Computed values

At the BLYP+D4+SOC level, the francium copper sulfide FrCu3S2 (P-3m1) shows a volume of 28 Å³ per atom.
According to r2SCAN+rVV10, Cd2Si2P3Sb (C2) has a hole mass (harmonic mean over directions) of 0.216 m_e.
According to B3PW91, the lead cadmium tin selenide PbCdSn2Se4 (Pmmm) (remark: doubtful) has a calculated band gap of 0.4 eV.
At the MACE-MPA-0 (machine-learned potential) level, TaNbCN (Pmn21) shows a lowest optical phonon at the zone centre (negative if imaginary) of 108.1 cm⁻¹.
At the v2-sregTM level, Sr3InO (Pm-3m) (on the lattice of Ba3InO) shows a density of states within about 0.2 eV of the Fermi level of 0.839 states/eV per atom.
According to r2SCAN, intermetallic La2Co3Ni (R-3m) (remark: doubtful: it relaxed to a cell whose proportions differ from the given one's by over 8%) has a longitudinal speed of sound in a polycrystal of 3.869 km/s, a transverse speed of sound in a polycrystal of 1.883 km/s and an elastic Debye temperature of 245.5 K.
At the HSE06 level, Zr4CN (Cmmm) (under biaxial strain of -1% in the (010) plane) shows a volume of 16 Å³ per atom.
According to HSE06, MgSnF6 (Fm-3m) (at 4 GPa) has a calculated band gap of 7.9 eV.
According to MACE-MPA-0 (machine-learned potential), the barium magnesium lanthanum oxide BaMgLa2O5 (Immm) (remark: without LO-TO splitting) has a highest zone-center phonon frequency of 656 cm⁻¹.
According to PBEsol, intermetallic ZrFeRhGa (F-43m) (under 9 GPa) has a density of states within about 0.2 eV of the Fermi level of 0.143 states/eV per atom.
According to PBEsol, intermetallic CePdBi (P63/mmc) (using the CePdSb cell parameters) has a calculated band gap of 0.0 eV.
At the PBEsol+D3(BJ) level, HgZnSeTe (R3m) shows a volume of 28 Å³ per atom.
At the r2SCAN level, the vanadium gallium carbide V2GaC (P63/mmc) (under biaxial strain of +3% in the (0001) plane) (remark: doubtful) shows a lowest optical phonon at the zone centre (negative if imaginary) of 99.86 cm⁻¹.
According to SevenNet-l3i5+D3(BJ) (machine-learned potential), the bismuth rhodium iodide BiRhI6 (C2) (uniaxial strain ε = -1.5% along [100]) has a volume of 37 Å³ per atom.
According to r2SCAN, ReB2-type RuB2 (P63/mmc) (+1% uniaxial strain along [0001]) has a volume of 9 Å³ per atom. Experiment gives unstrained RuB2 (Pmmn) a volume of 8.97 Å³/atom (diffraction).
According to PBEsol, YGaO3 (R32) (remark: without LO-TO splitting) has a highest zone-center phonon frequency of 630 cm⁻¹.